With r2SCAN+rVV10, we obtain for FeSi3P5 in P1, triclinic a theoretical minimum direct band gap of 0.63 eV.

Calculations on K2Ba(O2)2 in I4/mmm, tetragonal with r²SCAN yield a volume per atom of 24.9 Å3/atom.

With r²SCAN, we obtain for a (011) slab of alpha-PbO2-type germanium dioxide a surface energy σ of 1.43 J/m^2.

Calculations on CaMgCu2As2 in R-3m, rhombohedral with r²SCAN yield a density ρ of 5.03 g cm⁻³, a formation energy with respect to competing phases of 27 meV per atom and an E_coh of 3.58 eV atom⁻¹.

Calculations on Rb12GaGe4NbS18 in Cm, monoclinic with r2SCAN+rVV10 yield a density ρ of 3.12 g cm⁻³, a formation energy with respect to competing phases of 41 meV per atom and an E_coh of 3.71 eV atom⁻¹.

Calculations on CaNiN in P42/mmc with GGA-PBEsol yield a volume per atom of 14.3 Å3/atom. Experiment gives it a volume of 14.98 Å³/atom (diffraction).

Calculations on HfCo2Bi in P63/mmc, hexagonal with r2SCAN+rVV10 yield a volume per atom of 16.6 Å3/atom.

With r²SCAN, we obtain for YNbF6 in P3, trigonal a density ρ of 3.64 g cm⁻³, a formation energy with respect to competing phases of 102 meV per atom, an E_coh of 5.68 eV atom⁻¹ and a total DOS at the Fermi energy of 0.15 per eV per atom.